Computed values

Zr2TiN3 (Immm) | HSE | density of states N(E) averaged over approximately E_F ± 0.2 eV: 0.319 states/eV per atom
Ti2MoPd3Ge3 (Amm2) | LDA (VWN) | density of states N(E) averaged over approximately E_F ± 0.2 eV: 0.780 states/eV per atom
ordered In0.25Ga0.75P (P3m1) | GGA-PBEsol (remark: without LO-TO splitting) | top zone-centre optical mode: 377 cm-1
Nb4C3 (R3m) | LDA (remark: doubtful: it includes the strain energy of another functional's geometry) | enthalpy of formation: -0.58 eV per atom
BaNiO3 (barium nickel trioxide) (P63mc), +0.8% uniaxial strain along [1-100] | GGA-PBEsol | mean atomic volume: 13.0 Å^3/atom [lab value: unstrained BaNiO3 (P63mc): volume 13.20 Å³/atom (diffraction)]
ordered In0.25Ga0.75N (P-43m) | PET-OMAD-S (machine-learned potential) | shear modulus (VRH average): 82.47 GPa | VRH Young's modulus: 212.1 GPa | maximum zone-centre vibrational frequency of the computational cell: 646.7 cm-1 | excess enthalpy over a mechanical mixture of F-43m GaN and F-43m InN: 39.76 meV per atom | Hill-averaged Poisson ratio: 0.286 | calculated Vickers hardness (empirical relation): 12.45 GPa
Cs3KRb2Au3Cl3 (Cm) | PET-MAD-S 1.6 (machine-learned potential) | mean atomic volume: 40.6 Å^3/atom
Sr2GeSe4 (P21/m) | LDA (remark: doubtful: it includes the strain energy of another functional's geometry) | enthalpy of formation: -1.27 eV per atom